Computed values

When Cs6CuAgO2 (P-6m2) (-1.5% (0001) biaxial strain) is calculated with PET-OMat-S (machine-learned potential), the volume is 41 Å³/atom.

When orthorhombic CaCl2 (Pnnm) (+2% (100) biaxial strain) is calculated with PBEsol, the lattice parameter along the a axis is 6.026 Å, the b is 6.530 Å, the c-axis length is 4.208 Å, the ρ is 2.226 g cm⁻³, the mean nearest-neighbour (NN) spacing is 2.726 Å and the minimum distance from Cl to its nearest neighbors is 2.726 Å. Measurements on CaCl2 (Pnnm) find a = 6.261, b = 6.429, c = 4.167 Å (298 K, X-ray powder diffraction, on the paper's own axes). Measurements on unstrained CaCl2 (Pnnm) find a density of 2.15 g/cm³ (given as specific gravity).

When GeSn3Si2N8 (C2) (+1.5% (001) biaxial strain, out-of-plane dimension fixed) is calculated with PBEsol, the mean nearest-neighbour (NN) spacing is 1.826 Å, the minimum distance from Sn to its nearest neighbors is 2.024 Å and the d_max from Sn to its first coordination shell is 2.080 Å.

We ran PBEsol on an ultrathin sheet of AlBP2 and found that its electron affinity χ is 3.7 eV.

When tetragonal SrRuO3 (I4/mcm) is calculated with PBE, the magnetization M is 0.3 μB per atom. Measurements on SrRuO3 (GdFeO3-type orthorhombic perovskite, Pnma) find a saturation moment per atom of 0.32 μB (approximate).

We ran PBEsol on PbCdSSe (R3m) (-2% [0001] uniaxial strain) and found that its volume is 24 Å³/atom.

We ran LDA on HgPbSTe (P3m1) and found that its volume is 32 Å³/atom.

We ran PBE on KHF2 (I4/mcm) (+2.4% (110) biaxial strain) and found that its theoretical energy band gap is 7.5 eV.